Calculated properties

With r²SCAN, we obtain for Rb2V5O13 (I4mm) a largest local spin magnetic moment μ_spin of 0.870 Bohr magnetons. Calculations on GaBNAs (P-6m2) (under uniaxial strain of -1% in the [11-20] direction) with PBE+D3(BJ) yield a minimum optical phonon frequency ω_min at the Γ point (imaginary modes negative) of 25.60 cm-1. Calculations on WRe3Se2Te6 (P3m1) with PET-OMat-S (machine-learned potential) (remark: doubtful: it includes the strain energy of another functional's geometry) yield a formation energy from the elements of 0.05 eV atom⁻¹. With PBE, we obtain for Al2AsSb (R3m) (-1.6% biaxial strain in the (0001) plane) a lattice strain Δd/d0 of the (0001) planes of 0.818 %. When CeO2 (Fm-3m) is measured, the electronic permittivity is 5.31 (single crystal, transmissivity and reflectivity). With PBE, we obtain for CeO2 (P42/mnm) a minimum optical phonon frequency ω_min at the Γ point (imaginary modes negative) of 79.23 cm-1 and a mean electronic dielectric constant ε∞ of 6.343. Calculations on Mg3Cu5O8 (Pm) with LDA yield a calculated band gap Eg of 0.00 eV. Experiment gives PtAs2 (Pa-3) a band gap of 0.55 eV. Calculations on PtAs2 (P-3m1) with optB86b-vdW yield a calculated band gap Eg of 0.00 eV. Calculations on NbPt2Si3 (Pmc21) with r²SCAN yield a formation energy from the elements of -0.68 eV atom⁻¹. With PBE, we obtain for LaPt2Si (R-3m) (at the lattice parameters of LaNi2Si) an electronic DOS in a window of about ±0.2 eV centered on the Fermi energy of 0.450 states/eV per atom and an avg. Fermi velocity vF of 6.497 10⁵ m/s. When SrNbO3 (Pnma) is measured, the volume is 13.07 Å³/atom (diffraction). Calculations on cubic perovskite SrNbO3 (Pm-3m) with PBEsol yield a volume per atom of 13.1 A^3/atom. Calculations on SnSi5 (P3m1) (shear strain of +3.6% between the [0001] and [11-20] directions) with HSE06 yield a calculated band gap Eg of 0.42 eV. With PBEsol, we obtain for BeS2 (Cccm) (under biaxial strain of +4.5% in the (001) plane, other dimensions fixed) (remark: doubtful) a mean electronic dielectric constant ε∞ of 8.298 and a long-wavelength index of refraction (isotropic average) of 2.881. When V2B3 (Cmcm) is measured, the volume is 8.41 Å³/atom (diffraction). With PBE, we obtain for V2B3 (Cmcm) a volume per atom of 8.3 A^3/atom. With PBEsol, we obtain for Li5SbO (F-43m) an electron effective mass m* of 0.13 m_0. Calculations on CoPt2Al2 (Imm2) with MACE-MPA-0 (machine-learned potential) (remark: without LO-TO splitting) yield a highest Γ-point phonon frequency of 364 cm-1. With PBEsol, we obtain for CdZnTe2 (P-4m2) (-2.4% biaxial strain parallel to (110)) a volume per atom of 30.3 A^3/atom.